Computed values

PBE predicts that NiFe (R-3m) has a V/N of 11.3 Å³ per atom. In the lab, NiFe (P4/mmm) shows a volume of 11.49 Å³/atom (diffraction).
MACE-MPA-0 (machine-learned potential) predicts that LiCd intermetallic (Pm-3m) has a V/N of 18.4 Å³ per atom.
r2SCAN+D3(BJ) gives AuSn2In2 intermetallic (C222) a V/N of 24.5 Å³ per atom.
PBE gives YAu4Al8 (I4/mmm) a V/N of 17.8 Å³ per atom.
PET-OMAD-S (machine-learned potential) gives GST-225 (Ge2Sb2Te5) (Cm) a V/N of 29.8 Å³ per atom.
PBEsol gives ordered Ba0.5Sr0.5Zr0.5Ti0.5O3 (Pmmm) a V/N of 13.3 Å³ per atom.
PBEsol predicts that perovskite cesium cadmium fluoride (under biaxial strain of +1% in the (001) plane) has a V/N of 18.1 Å³ per atom.
PBEsol gives niobium tungsten carbide (NbWC) (P3m1) (uniaxial [11-20] strain of -0.5%) a V/N of 13.0 Å³ per atom.